Simulation summary

| Crystal | Space group | System | Functional | Remark | Result | observed |
|---|---|---|---|---|---|---|
| ScSbTe3 | R3m | - | r2SCAN with independent particles and HSE06's gap, where absorption reaches 1 per μm | by direct transitions alone, 0.35 eV above the indirect gap | photon energy at which absorption reaches 1 per μm 0.77 eV | - |
| Hf2Zr3N4 | P-3m1 | - | DFT-r2SCAN | - | density 9.57 g/cm³; energy above competing phases 39 meV/atom; cohesive energy 7.17 eV/atom; states at Fermi level 0.45 per eV per atom | - |
| spinel tricobalt tetraoxide | - | - | DFT-r2SCAN | - | bulk modulus 230 GPa | bulk modulus = 190.5 GPa (polycrystal, 295 K, resonant ultrasound spectroscopy) |
| RbN3 (rubidium azide) | P4/mmm | (1 0 1) slab | DFT-r2SCAN | - | surface energy 0.18 J/m² | - |
| GeCl | R-3m | - | DFT-HSE06 | - | calculated least direct gap 1.09 eV | - |
| Tb3Dy2Te6 | C2/m | - | DFT-r2SCAN | - | phonon-limited resistivity at 300 K along the best direction in r2SCAN 34.64 μΩ cm | - |
| NaIr4Sb12 | Im-3 | - | DFT-r2SCAN | - | calculated band gap 0.00 eV | - |
| AuSb4Te7 | P-3m1 | - | HSE06+D3 | - | calculated band gap 0.00 eV | - |
| TaW | Cmmm | - | r2SCAN+rVV10 | - | formation energy -0.06 eV per atom | - |
| InAlSb2 | P-4m2 | - | r2SCAN+rVV10 | - | lattice thermal conductivity along a at 300 K by the Boltzmann equation in r2SCAN 17.39 W/(m K); lattice thermal conductivity along b at 300 K by the Boltzmann equation in r2SCAN 17.39 W/(m K); lattice thermal conductivity along c at 300 K by the Boltzmann equation in r2SCAN 13.75 W/(m K); free path beyond which half of the heat is carried at 300 K by the Boltzmann equation in r2SCAN 233.4 nm; mean lattice thermal conductivity with one isotope of each element at 300 K by the Boltzmann equation in r2SCAN 16.30 W/(m K); share of the heat-carrying phonons' scattering that is by four-phonon collisions at 300 K by the Boltzmann equation in r2SCAN 18.0 % | - |
| SrLa2BeO5 | Pna21 | - | DFT-HSE06 | - | volume 13.2 Å³ per atom | - |
| V3MoO6 | R3 | - | HSE06, on the structure from r2SCAN+U, of the electrons alone, at long wavelengths | - | birefringence 0.139; refractive index 2.557 | - |